Calculated properties

KO (potassium peroxide) (space group P63/mmc, hexagonal) was studied in PBEsol, where its calculated lowest direct bandgap equals 2.218 eV.
Measurements on SSeW (alloy, P63/mmc) find an optical gap of 1.77 eV (1 layer, micro-photoluminescence peak). SSeW (space group Pm, monoclinic) was studied in HSE06@PBE, where its calculated lowest direct bandgap equals 1.695 eV.